Calculated properties

1. WCrPd<sub>4</sub> [P4/mmm]: SCAN (remark: not the ground state; doubtful) density of states N(E) averaged over approximately E<sub>F</sub> ± 0.2 eV 0.905 states/eV per atom
2. rock-salt CdSe: DFT (r2SCAN) volume per atom 23.0 Å^3/atom; vs observed: CdSe (P63mc): volume 28.05 Å³/atom (diffraction)